Simulation summary

Q: What does r2SCAN+rVV10 give for (PH2F2)(BF4) (P1)?
A: The average volume per atom is 11 Å3/atom.

Task: estimate the r2SCAN+rVV10 result for KIn4(PF6)4I (#79).
Answer: average volume per atom 16 Å3/atom

Q: What does DFT-r2SCAN give for BeAl10O16 (#160)?
A: The average volume per atom is 9 Å3/atom.

Task: estimate the r2SCAN+rVV10 result for Cu2ZnSnTe2Se2 (#5).
Answer: average volume per atom 25 Å3/atom

Task: estimate the DFT-r2SCAN result for MnFeAl2 (Pmmm).
Answer: average volume per atom 13 Å3/atom

Task: estimate the HSE06+D3 result for BeBr2 (beryllium bromide) (#72).
Answer: average volume per atom 26 Å3/atom
In the lab, it shows a volume of 26.77 Å³/atom (diffraction).

Task: estimate the DFT-PBEsol result for CoNi4Zn2Si8 (R-3m).
Answer: average volume per atom 13 Å3/atom

Q: What does r2SCAN+rVV10 give for HgIn2Te3Se (#19)?
A: The average volume per atom is 34 Å3/atom.

Q: What does DFT-r2SCAN give for Sc2B3O (#166)?
A: The average volume per atom is 11 Å3/atom.

Task: estimate the HSE06+D3 result for IrSbS3 (#62).
Answer: average volume per atom 19 Å3/atom

Task: estimate the r2SCANh result for InGa2N3 (#44).
Answer: average volume per atom 13 Å3/atom

Q: What does DFT-r2SCAN give for Sr2AgInP2H2 (P21/m)?
A: The average volume per atom is 20 Å3/atom.

Q: What does DFT-r2SCAN give for ReCu5AgBe3 (#99)?
A: The average volume per atom is 11 Å3/atom.

Q: What does DFT-r2SCAN give for Y2InH (P4/nmm)?
A: The average volume per atom is 22 Å3/atom.

Q: What does DFT-r2SCAN give for MgZn4InAlO8 (#6)?
A: The average volume per atom is 12 Å3/atom.

Q: What does r2SCAN+rVV10 give for SbB3N3 (#147)?
A: The average volume per atom is 14 Å3/atom.